Simulation summary

Calculations on Zn3Al24O40 (space group Cm, #8) with DFT-HSE06 yield a theoretical density of 3.92 g/cm^3 and an energy relative to competing phases of 89 meV atom⁻¹.
With r2SCAN+U, we obtain for Ni3(AsO4)2 (space group Cmce, #64) a theoretical density of 5.52 g/cm^3 and an energy relative to competing phases of -25 meV atom⁻¹. Experimentally, Ni3(AsO4)2 (xanthiosite, P21/c) has a density of 5.37 g/cm³ (measured specific gravity).
With Meep, on r2SCAN+U with the gap of HSE06, we obtain for CsV3O6(SeO3)2 (space group P63, #173) a wire-grid polarisation extinction ratio for 365 nm light of 0.1 dB and a pass-axis transmittance of the wire grid at 365 nm of 96 %.
Calculations on CaPbTeO6 (space group P312, #149) with DFT-r2SCAN yield an atomic volume of 14.0 Å3/atom.
Calculations on phenacite-type Ge3N4 with Boltzmann equation in r2SCAN yield a fractional contribution of intermode tunnelling to κph at T = 300 K from the phonon Boltzmann equation in r2SCAN of 0.29 %, a κL,max/κL,min at 300 K (r2SCAN, BTE) of 2.68, a lattice thermal conductivity along the least conductive direction at 300 K (r2SCAN) of 39.0 W/m·K, a ⟨Γ/ω⟩ (phonon BTE, r2SCAN, 300 K) of 0.22 % and an average lattice thermal conductivity at 300 K from the Boltzmann transport equation with r2SCAN of 60.74 W/m·K.
With DFT-r2SCAN, we obtain for Sc3Ni2Ga9 (space group Immm, #71) a theoretical density of 6.54 g/cm^3, an energy relative to competing phases of 29 meV atom⁻¹, a cohesion energy of 3.89 eV per atom and an electronic density of states at the Fermi level N(EF) of 0.34 per eV per atom.
With DFT-r2SCAN, we obtain for CsNb(PO4)2 (space group C2/m) a heat of formation of -2.62 eV per atom.
With DFT-r2SCAN, we obtain for the (112) surface of Ba3SiO5 (space group I4/mcm, #140) an ionisation energy of 2.48 eV.
Calculations on Sb2Te2S (space group Pnma) with r2SCAN+rVV10 yield a theoretical density of 5.88 g/cm^3, an energy relative to competing phases of 47 meV atom⁻¹ and a cohesion energy of 2.86 eV per atom.
Calculations on Cd2Ga2O5 (space group R3m, #160) with DFT-r2SCAN yield a shear modulus of elasticity of 22 GPa and a tensile modulus of 64 GPa.
Calculations on ZrMnIr (space group Imma, #74) (j: 1.15, double counting: fixed, bands: r2scan, kelvin: 600) with r2SCAN+DMFT at 600 K with J = 1.15 eV and a fixed double counting, paramagnetic, with an assumed rate for phonons yield a paramagnetic ρ_DMFT(600 K) of 124 uOhm cm and a S(600 K) from paramagnetic DMFT of 2 uV/K.
With Boltzmann equation in PET-MAD, on a structure that the potential relaxed and DFT didn't, we obtain for Ca3TeO6 (space group R-3, #148) (temperature: 300) a MLIP-BTE fraction of phonon thermal conductivity arising from intermode tunneling at 300 K of 4.33 %, a four-phonon scattering fraction for heat-carrying phonons at 300 K (BTE, MLIP) of 2.5 %, a Λ at κ_cum/κL = 0.5 (MLP-based phonon BTE, 300 K) of 63.9 nm, a κL along a at 300 K (MLIP, BTE) of 9.35 W/m·K, a κL along b at 300 K (BTE, MLIP) of 9.35 W/m·K and a κL along c at 300 K (MLIP-BTE) of 7.94 W/m·K.
With r2SCAN+U, we obtain for MgMnO3 (space group R-3, #148) an average linear thermal expansion coefficient at 300 K from r2SCAN+U in the full quasi-harmonic approximation of 7.4 ppm/°C, a r²SCAN+U fraction of the positive part of CTE(300 K) compensated by modes with γi < 0 of 0.00 % and a strength of the thermoelastic relaxation at 300 K from r2SCAN with a Hubbard U correction of 8.02 parts per thousand.
With DFT-r2SCAN, we obtain for CrB-type SrSi (space group Cmcm) a bulk modulus of 47 GPa.
Calculations on Sc2Ni2Sn (space group P4/mbm, #127) with DFT-PBEsol yield an atomic volume of 16.4 Å3/atom. In the lab, Sc2Ni2Sn (P4/mbm) shows a volume of 17.00 Å³/atom (diffraction).
With DFT-HSE06, we obtain for Cs2SnP2 (space group Ibam) a calculated band-gap energy of 2.09 eV.